Simulation summary

SC16 GaAs in Pa-3
functional: GFN1-xTB (tight binding)
empirical-model Hv: 5.037 GPa
polycrystalline longitudinal sound velocity: 4.255 km s⁻¹
S-wave velocity of the polycrystalline material: 2.477 km s⁻¹
Θ_D (elastic): 291.6 K
measured: GaAs (F-43m): microindentation hardness 721 kgf/mm², or 7.07 GPa, longitudinal speed of sound 5.12 km/s, transverse speed of sound 3.35 km/s (single crystal, 300 K, piezoelectrically active shear mode), Debye temperature 360 K (effective value at 300 K)

cubic Ge5C3 in P-43m
functional: PET-OMat-S (machine-learned potential)
empirical-model Hv: 13.42 GPa
polycrystalline longitudinal sound velocity: 6.578 km s⁻¹
S-wave velocity of the polycrystalline material: 3.974 km s⁻¹
Θ_D (elastic): 533.7 K

In3GaAl2As6 in Cm
functional: GGA-PBEsol
empirical-model Hv: 4.966 GPa
polycrystalline longitudinal sound velocity: 4.639 km s⁻¹
S-wave velocity of the polycrystalline material: 2.563 km s⁻¹
Θ_D (elastic): 289.4 K

monoclinic InGaAl4As4P2 in Cm
functional: GGA-PBEsol
empirical-model Hv: 5.957 GPa
polycrystalline longitudinal sound velocity: 5.628 km s⁻¹
S-wave velocity of the polycrystalline material: 3.154 km s⁻¹
Θ_D (elastic): 368.4 K

zinc-blende InSb in F-43m
functional: GGA-PBEsol
empirical-model Hv: 3.208 GPa
polycrystalline longitudinal sound velocity: 3.553 km s⁻¹
S-wave velocity of the polycrystalline material: 1.926 km s⁻¹
Θ_D (elastic): 196.9 K
measured: Knoop hardness 2.19 GPa (zincblende, 300 K), longitudinal speed of sound 3.59 km/s (293 K), transverse speed of sound 1.91 km/s (293 K), Debye temperature 200 K (calorimetric, limit at 0 K)

diamond-cubic Ge in Fd-3m
functional: r2SCAN meta-GGA
empirical-model Hv: 8.173 GPa
polycrystalline longitudinal sound velocity: 5.211 km s⁻¹
S-wave velocity of the polycrystalline material: 3.203 km s⁻¹
Θ_D (elastic): 370.8 K
measured: Knoop hardness 7.65 GPa, longitudinal speed of sound 5.41 km/s, transverse speed of sound 3.207 km/s (cubic, 0 K), Debye temperature 378 K (diamond, 0 K)

cubic ordered GaAs0.75Sb0.25 in P-43m
functional: DFT-LDA
empirical-model Hv: 5.886 GPa
polycrystalline longitudinal sound velocity: 4.688 km s⁻¹
S-wave velocity of the polycrystalline material: 2.663 km s⁻¹
Θ_D (elastic): 307.2 K